Calculated properties

formula & symmetry & system & experiment & method & theoretical lowest direct bandgap [eV] \\
\hline
double perovskite Sr2ZnWO6 & P21/c & +1.5% uniaxial strain along [010], other dimensions held & - & HSE06@PBE & 5.144 \\
CaF2 & Fm-3m & -3% biaxial strain in the (001) plane, other dimensions held & unstrained CaF2 (Fm-3m): smallest direct gap 12.1 eV (far-UV reflectance) & GW (G₀W₀@LDA) & 11.62 \\